Computed values

GaInN3Y (C2/m); DFT (PBE); calculated smallest direct gap 0.895 eV
6H-ZnS (P63mc), +1.6% biaxial strain in the (0001) plane, other dimensions held; DFT (PBE); calculated smallest direct gap 2.076 eV [measured: unstrained ZnS (6H, P63mc): band gap 3.84 eV]
Pb2GaSbO6 (P4/mmm), +2.25% uniaxial strain along [110]; r2SCAN meta-GGA; calculated smallest direct gap 1.116 eV
SnZnS2 (Pm), -3% biaxial strain in the (010) plane; DFT-LDA (remark: doubtful: the gap is so narrow that the bands may be crossed or inverted); calculated smallest direct gap 0.425 eV
AlGa3O6 (R3), (0001) in-plane biaxial strain of -1.5%; r²SCAN+D3(BJ); calculated smallest direct gap 4.062 eV [measured: Al0.5Ga1.5O3 (alloy, monoclinic beta, C2/m): band gap 5.15 eV (film, XPS energy loss onset)]
Al2CdMgO8Sc2 (Pm), in the unit cell of Sc2MgCdGa2O8; DFT (PBEsol); calculated smallest direct gap 2.983 eV
SnSi3O8 (C2); HSE06 hybrid DFT; calculated smallest direct gap 5.267 eV
HfO8SiSn2 (P2/m); DFT (PBEsol); calculated smallest direct gap 2.046 eV
GeCO4 (Cc), on the lattice of SiCO4; PBE0@PBE; calculated smallest direct gap 7.537 eV
AsBiF12Li2 (P-1), +1% [001] uniaxial strain; vdW-DF; calculated smallest direct gap 2.574 eV
YCuTe2 (P3m1), -1.2% biaxial strain in the (10-10) plane; DFT-LDA; calculated smallest direct gap 1.160 eV
K3Nb2O9Ta (Cmmm), +0.5% [010] uniaxial strain; DFT-LDA; calculated smallest direct gap 1.851 eV
S2Se3Sn8Te3 (Pmm2); HSE06@PBE (remark: doubtful: the gap is so narrow that the bands may be crossed or inverted); calculated smallest direct gap 0.389 eV
Cs2I6InK (Fm-3m), (001) in-plane biaxial strain of -2.4%; HSE06@PBE; calculated smallest direct gap 2.150 eV
Cl2SSr2 (Ibam); GLLB-SC; calculated smallest direct gap 6.621 eV
cubic boron nitride; GW (G0W0 from PBE); calculated smallest direct gap 10.94 eV [measured: BN (hexagonal (h-BN), P63/mmc): smallest direct gap 6.4 eV (film, 300 K, photocurrent spectroscopy)]
HgSeTe2Zn2 (I-4m2); HSE06 hybrid DFT; calculated smallest direct gap 1.117 eV
Ba2O6PbTi (P4mm); PBE0; calculated smallest direct gap 3.678 eV
Mg2O3Zn (P-3m1), (0001) in-plane biaxial strain of -1.2%; HSE06@PBE; calculated smallest direct gap 5.488 eV
HfTiO4 (hafnium titanate) (Cmmm), in the unit cell of GeTiO4; WC; calculated smallest direct gap 2.632 eV
ScTaO4 (P-4m2); HSE03; calculated smallest direct gap 4.132 eV
wurtzite copper(I) chloride (P63mc), +2% axial strain along [1-100] at fixed cross-section; HSE06 hybrid DFT; calculated smallest direct gap 2.345 eV [measured: unstrained CuCl (F-43m): band gap 3.31 eV]
GeS4Si (I-4); HSE06@PBE; calculated smallest direct gap 3.728 eV
HfO8Zr3 (Amm2), -1% [100] uniaxial strain; PW91; calculated smallest direct gap 4.103 eV
MgO2 (magnesium peroxide) (R-3m); mBJ; calculated smallest direct gap 4.809 eV [measured: MgO2 (Pa-3): optical gap 4.41 eV (nanostructure, UV-Vis absorption)]
Sc2Te3 (scandium(III) telluride), nanosheet; HSE06 hybrid DFT; calculated smallest direct gap 1.987 eV
orthorhombic La2O5Ti, +1.6% [100] uniaxial strain; r2SCAN meta-GGA; calculated smallest direct gap 3.991 eV
HfSe4Ti (Pc), in the unit cell of HfTiS4; HSE06 hybrid DFT (remark: doubtful: the step to a band edge, which was taken from another method's bands, may not hold here); calculated smallest direct gap 0.801 eV
LiAg3Cl4 (P-43m), -3% biaxial strain in the (001) plane; PBE+D3; calculated smallest direct gap 1.909 eV
O2SnSr (P4mm), in the unit cell of BaSnO2; DFT (PBEsol); calculated smallest direct gap 1.390 eV
MoO12W3 (I4mm), at 6 GPa; HSE06@PBE; calculated smallest direct gap 2.021 eV
AlO6Sn2Ta (P4/mmm); rSCAN; calculated smallest direct gap 1.489 eV